Simulation summary

Q: What does r2SCAN meta-GGA give for Hf2Zr2N3 (C2/m)?
A: The hafnium 5d occupation number per atom is 2.6, the band center ε_5d − EF of occupied Hf states is -3.25 eV, the zirconium 4d occupation number per atom is 2.6, the band center ε_4d − EF of occupied Zr states is -3.52 eV, the nitrogen 2p occupation number per atom is 4.1 and the band center ε_2p − EF of occupied N states is -5.50 eV.

Task: estimate the r2SCAN meta-GGA result for MgIn5 (C2/m, #12).
Answer: ħω_p (intraband, unscreened) 8.36 eV, smallest principal Drude plasma energy ħω_p 8.19 eV, lowest plasmon energy 11.19 eV, −Re(ε)/Im(ε) at a wavelength of 633 nm 2.8, percentage of solar radiation absorbed by an opaque slab 10 % and daylight transmission at 10 nm thickness 14 %

Q: What does r2SCAN+rVV10 give for Sr2AgSb2 (C2/m, #12)?
A: The average net Bader charge per Sr atom is 1.41 e, the average net Bader charge per Ag atom is -0.45 e and the average net Bader charge per Sb atom is -1.19 e.

Task: estimate the r2SCAN meta-GGA result for Sc2NiPt2Cu (Ibam, #72).
Answer: E_f -0.83 eV atom⁻¹

Task: estimate the r2SCAN+rVV10 result for Ba3In2SnBi6 (P-3m1, #164).
Answer: ħω_p (intraband, unscreened) 4.08 eV, smallest principal Drude plasma energy ħω_p 2.24 eV, lowest plasmon energy 10.55 eV, −Re(ε)/Im(ε) at a wavelength of 633 nm 0.31, percentage of solar radiation absorbed by an opaque slab 38 % and daylight transmission at 10 nm thickness 25 %

Q: What does r2SCAN+rVV10 give for C28H12F4N4O2S2 (P-1, #2)?
A: The electron mass parallel to the a-axis is 0.66 m₀ and the electron effective mass me* at 5° from c is 22 m₀.

Task: estimate the r2SCAN+rVV10 result for TlGaZrCl6 (P-31c).
Answer: zirconium 4d occupation number per atom 2.4, chlorine 3p occupation number per atom 5.4 and chlorine 3p band centre (filled states only, valence band top at zero) -2.60 eV

Task: estimate the r2SCAN meta-GGA result for Zr3PdPt2ZnGa2 (Amm2, #38).
Answer: V/N 17.4 A^3/atom

Task: estimate the r2SCAN meta-GGA result for SrGe2 (strontium digermanide) (P63mc, #186).
Answer: V/N 26.0 A^3/atom
When SrGe2 (P-3m1) is measured, the volume is 25.11 Å³/atom (diffraction).

Q: What does r2SCAN+rVV10 give for YSbOSe2 (P4/nmm, #129)?
A: The real part of the relative permittivity at 633 nm is -2.5 and the ε″(633 nm) is 6.7.

Q: What does r2SCAN+U give for NaCrHfO4 (Imma, #74)?
A: The average QTAIM atomic volume of Na is 8.4 Å³, the average QTAIM atomic volume of Cr is 8.2 Å³, the average QTAIM atomic volume of Hf is 10.2 Å³ and the average QTAIM atomic volume of O is 14.9 Å³.

Q: What does r2SCAN meta-GGA give for Sc11Pt4Ga9 (Cmmm, #65)?
A: The DOS at the Fermi level is 0.43 per eV per atom.